| formula | space group | system | method | remark | result | experiment |
|---|---|---|---|---|---|---|
| V₃Mn₃O₈ | R3̄m | - | PBE+U | - | lattice constant a 6.127 Å; lattice constant c 15.19 Å | - |
| Al₈P₇As | Cm | +1% biaxial strain parallel to (010) | GGA-PBEsol | - | lattice constant a 13.48 Å; lattice constant b 3.849 Å; lattice constant c 13.54 Å; density 2.434 g/cm³; mean distance to the nearest neighbour 2.329 Å; shortest distance from Al to its first shell of neighbours 2.389 Å | - |
| CoFe | Pm3̄m | - | GGA-PBEsol | doubtful | lattice constant a 2.733 Å; density 9.333 g/cm³; mean distance to the nearest neighbour 2.367 Å | a = 2.85 Å (B2, 298 K), density = 8.23 g/cm³ (wairauite, calculated from X-ray cell) |
| MnP-type NiSi | - | - | GGA-PBE | - | lattice constant a 5.190 Å; lattice constant b 3.350 Å; lattice constant c 5.623 Å; density 5.896 g/cm³; mean distance to the nearest neighbour 2.288 Å; shortest distance from Ni to its first shell of neighbours 2.288 Å | a = 5.175, b = 3.332, c = 5.609 Å (diffraction, on the paper's own axes), density = 5.86 g/cm³ (B31 (MnP type)) |
| Ge₃Si₇ | R3m | - | GGA-PBE | - | lattice constant a 3.930 Å; lattice constant c 48.10 Å; density 3.209 g/cm³; mean distance to the nearest neighbour 2.390 Å; shortest distance from Si to its first shell of neighbours 2.368 Å; longest distance from Si to its first shell of neighbours 2.428 Å | - |
| K₃NbO₈ | I4̄2m | - | r²SCAN | - | lattice constant a 6.816 Å; lattice constant c 7.745 Å; density 3.122 g/cm³; mean distance to the nearest neighbour 1.839 Å; shortest distance from Nb to its first shell of neighbours 2.005 Å; longest distance from Nb to its first shell of neighbours 2.059 Å | a = 6.79, c = 7.88 Å (K3CrO8 type) |
| Ba₂ZnMoO₆ | Fm3̄m | at p = 4 GPa | GGA-PBE | - | lattice constant a 8.113 Å; density 6.616 g/cm³; mean distance to the nearest neighbour 2.137 Å | Ba2ZnMoO6 (Fm-3m) at ambient pressure: a = 8.103 Å |
| SrPbRu₂O₆ | I4̄2m | - | GGA-PBEsol | - | lattice constant a 5.497 Å; lattice constant c 7.934 Å; density 8.213 g/cm³; mean distance to the nearest neighbour 2.090 Å; shortest distance from O to its first shell of neighbours 1.982 Å; longest distance from O to its first shell of neighbours 1.983 Å | - |
| MgIn₂TiN₄ | P6̄m2 | - | GGA-PBEsol | - | lattice constant a 3.520 Å; lattice constant c 9.831 Å; density 5.633 g/cm³; mean distance to the nearest neighbour 2.070 Å | - |
| SrLa₂TiO₆ | R32 | - | GGA-PBEsol | - | lattice constant a 6.077 Å; lattice constant c 15.84 Å; density 5.008 g/cm³; mean distance to the nearest neighbour 2.083 Å | - |
| chalcopyrite MgSiN2 | I-42d | +2% uniaxial strain along [110] | GGA-PBEsol | - | lattice constant a 4.662 Å; lattice constant c 7.841 Å; density 3.134 g/cm³; mean distance to the nearest neighbour 1.842 Å; shortest distance from Mg to its first shell of neighbours 2.103 Å; longest distance from Mg to its first shell of neighbours 2.113 Å | unstrained MgSiN2 (Pna21): density = 3140 kg/m³ (ceramic, 300 K) |
| demicheleite-(Br) (BiSBr) | Pnma | +0.75% uniaxial strain along [010] | PBE+D3(BJ) | - | lattice constant a 8.146 Å; lattice constant b 4.084 Å; lattice constant c 9.686 Å; density 6.616 g/cm³; mean distance to the nearest neighbour 2.767 Å; shortest distance from Bi to its first shell of neighbours 2.628 Å | BiSBr (Pnma): a = 8.02, b = 4.01, c = 9.7 Å (diffraction, on the paper's own axes); unstrained BiSBr (Pnma): density = 6.83 g/cm³ (298 K, X-ray) |